First-principles data

rock salt lithium chloride (No. 225); revPBE+D3; C33 75.3 GPa; C44 29.1 GPa; C66 29.1 GPa [measured: C44 25 GPa (cubic, 298 K)]
wurtzite cadmium monosulfide (No. 186); revPBE+D3; C33 89.1 GPa; C44 11.9 GPa; C66 12.9 GPa [measured: C33 94.8 GPa (wurtzite), C44 15.04 GPa (hexagonal, single crystal, constant electric field), C66 16.05 GPa (hexagonal, single crystal)]
zircon erbium vanadate; BLYP; C33 286 GPa; C44 44.5 GPa; C66 22.3 GPa [measured: C33 313 GPa (Brillouin scattering), C44 50.1 GPa (Brillouin scattering), C66 17.7 GPa (Brillouin scattering)]
rhodochrosite (manganous carbonate); LAK; C33 130 GPa; C44 43.1 GPa; C66 62.2 GPa [measured: C33 133 GPa (Brillouin scattering), C44 44.5 GPa (Brillouin scattering), C66 66 GPa (Brillouin scattering)]
cubic caesium lead chloride (No. 221); optB86b-vdW; C33 59.7 GPa; C44 5.3 GPa; C66 5.3 GPa [measured: C44 5.04 GPa (by ultrasound)]
bixbyite lutetium sesquioxide; BLYP; C33 222 GPa; C44 75.6 GPa; C66 75.6 GPa
body-centered cubic elemental tantalum; revTPSS; C33 284 GPa; C44 84.7 GPa; C66 84.7 GPa [measured: C44 82 GPa (bcc)]
cubic Laves phase CaAl2; r²SCAN+D3; C33 129 GPa; C44 47.2 GPa; C66 47.2 GPa